[rev-vdW-DF2] Re2SSeTe2 (P3m1): formation energy = 0.02 eV per atom
[GLLB-SC] Ga4Se3S (P-6m2): mean electron effective mass = 0.21 electron masses
[r2SCAN] vacancy-ordered double perovskite Rb2SnCl6: calculated band gap = 3.06 eV [lab value: optical gap 4.42 eV (powder, diffuse reflectance)]
[HSE06] PbFCl (P63/mmc): calculated band gap = 4.55 eV [lab value: PbFCl (P4/nmm): band gap 5.2 eV (single crystal, reflection spectroscopy)]
[optB88-vdW] HfZrTiTe6 (P3m1), +1.5% biaxial strain in the (0001) plane, other dimensions held: density of states within about 0.2 eV of the Fermi level = 0.333 states/eV per atom, energy relative to the unstrained cell = 4.113 meV/atom, mean in-plane stress, positive in tension = 1.423 GPa
[PBEsol] B1 MgO: volume = 9.4 Å³ per atom [lab value: volume 9.35 Å³/atom (300 K, diffraction)]
[PBE] Y10Ge3Si3 (P-62m), -0.75% uniaxial strain along [0001]: energy relative to the unstrained cell = 0.513 meV/atom, uniaxial stress, positive in tension = -0.830 GPa
[GFN1-xTB (tight binding)] WTiS2Se2 (P3m1), at 6 GPa: volume = 16.0 Å³ per atom